BaCaZnTe3 in Cmcm (under +6.75% shear between [001] and [100]) was studied in PBEsol, where its min. optical phonon freq. at Γ (imag. as negative) equals 25.76 cm⁻¹, its mean clamped-ion dielectric constant equals 7.701 and its isotropically averaged refractive index n(λ → ∞) equals 2.775. Within PET-MAD-S 1.6 (machine-learned potential), half-Heusler NbRuSb in F-43m is found to have a directionally averaged lattice thermal conductivity κ_L at 300 K of 17.17 W/(m·K) and a lattice thermal conductivity (κ_xx + κ_yy + κ_zz)/3 at 300 K with one isotope per element of 17.59 W/(m·K). magnesium tantalate in Amm2 was studied in r²SCAN, where its min. optical phonon freq. at Γ (imag. as negative) equals 59.48 cm⁻¹. Within SCAN, HfInN2 in P4/mmm is found to have a DOS near E_F (about ±0.4 eV) of 0.269 states/eV per atom. Within rigid-ion Morse (force field), BaTiO3 in Amm2 (remark: doubtful) is found to have an average volume per atom of 12.8 A^3/atom. As measured, BaTiO3 (Amm2) has a volume of 12.85 Å³/atom (diffraction). Within HSE06, MgHfPd2 in Fm-3m (+2% biaxial strain in the (111) plane) is found to have a computed E_gap of 0.00 eV. Within rVV10, ZrSnS4 in P2/m is found to have an average volume per atom of 23.5 A^3/atom. Within MACE-MPA-0 (machine-learned potential), Ba2Ca2As2O in I4/mmm is found to have an average volume per atom of 27.7 A^3/atom. Within SCAN+rVV10, Ti5Ta in P-62m is found to have a computed E_gap of 0.00 eV. orthorhombic cesium lead tribromide (-0.8% uniaxial deformation along [001]) was studied in HSE06, where its computed E_gap equals 3.73 eV. Within PBEsol, Al4BP4Sb in R3m (at 3 GPa) is found to have a min. optical phonon freq. at Γ (imag. as negative) of 36.98 cm⁻¹. L12 trinickel silicide was studied in AM05, where its DOS near E_F (about ±0.2 eV) equals 0.557 states/eV per atom and its mean carrier speed at the Fermi energy equals 1.497 10⁵ m/s. SnGe in Cm was studied in HISS, where its DOS near E_F (about ±0.2 eV) equals 0.301 states/eV per atom and its mean carrier speed at the Fermi energy equals 6.795 10⁵ m/s. CdZn4S2Te3 in R3m ((10-10)-plane biaxial strain: +0.8%) was studied in PBEsol, where its average volume per atom equals 25.7 A^3/atom. Within OFR2, TaMoRuPt in Pmmm is found to have a DOS near E_F (about ±0.2 eV) of 0.725 states/eV per atom and a mean carrier speed at the Fermi energy of 5.714 10⁵ m/s. Within r²SCAN, In2Ga2PAs3 in Pmm2 is found to have an average volume per atom of 24.8 A^3/atom. Within optB88-vdW, Mo2Ag2Cu in I4mm (under 12 GPa) is found to have a computed E_gap of 0.00 eV. Ag2SCl6 in C2/m was studied in PET-MAD-S 1.6 (machine-learned potential) (remark: without LO-TO splitting), where its highest-frequency Γ mode without LO–TO splitting equals 326 cm⁻¹. BaCu2Ga in R-3m was studied in PBEsol, where its DOS near E_F (about ±0.2 eV) equals 0.527 states/eV per atom, its mean carrier speed at the Fermi energy equals 5.523 10⁵ m/s, its directionally averaged bare plasma frequency equals 5.063 eV, its ab-plane unscreened plasma frequency equals 5.919 eV, its c-axis Drude plasma frequency equals 2.611 eV and its (ρλ)_avg over directions equals 14.23 10⁻¹⁶ Ω m². Within LDA, scandium aluminate in R-3 is found to have an average volume per atom of 9.8 A^3/atom. Measurements on ScAlO3 (Pnma) find a volume of 9.30 Å³/atom (293 K, diffraction). Within BEEF-vdW, MgCd2HgSSe3 in Pm is found to have a min. optical phonon freq. at Γ (imag. as negative) of 20.53 cm⁻¹. Within LDA, Mg2SiSe4 in Fd-3m (under 1.5 GPa) (remark: without LO-TO splitting) is found to have a highest-frequency Γ mode without LO–TO splitting of 410 cm⁻¹. MgHfAgZn in F-43m was studied in PBEsol (remark: doubtful: two programs disagree under PBEsol), where its electron-phonon coupling strength λ equals 0.310. Within PBEsol, Ca2Sn2SbP in P4mm is found to have a bulk modulus B_0 of 43 GPa. Within HSE12s, TiNiCuAl in F-43m ((001)-plane biaxial strain: +0.5%) is found to have a DOS near E_F (about ±0.2 eV) of 0.346 states/eV per atom, a mean carrier speed at the Fermi energy of 4.498 10⁵ m/s, a ΔE vs. the undeformed cell of 0.304 meV atom⁻¹ and an average in-plane stress (tensile positive) of 0.810 GPa. MnHgSe2 in R-3m was studied in optPBE-vdW, where its net spin moment equals 0.72 Bohr magnetons per atom. ScNi2P2 in P-3m1 was studied in r²SCAN, where its intrinsic resistivity at 300 K equals 30.5 micro-ohm cm. Within Hartree-Fock, In3GaSe2S2 in R3m (at 4.5 GPa) is found to have a computed smallest valence-to-conduction band gap at the same k-point of 7.528 eV. Within PBEsol, Zn4SnS5 in I4/mmm is found to have a DOS near E_F (about ±0.2 eV) of 0.180 states/eV per atom. ScGaN2 in Cm (+2% uniaxial deformation along [010]) was studied in DD-r2SCANH, where its computed E_gap equals 3.23 eV. Within HSE06, L12 Fe3Ga in Pm-3m (+4.5% shear strain between [001] and [110]) is found to have a net spin moment of 2.08 Bohr magnetons per atom. Within PBEsol, Al5PAsSb3 in R3m is found to have a hole effective mass (harmonic mean over directions) of 0.211 mₑ.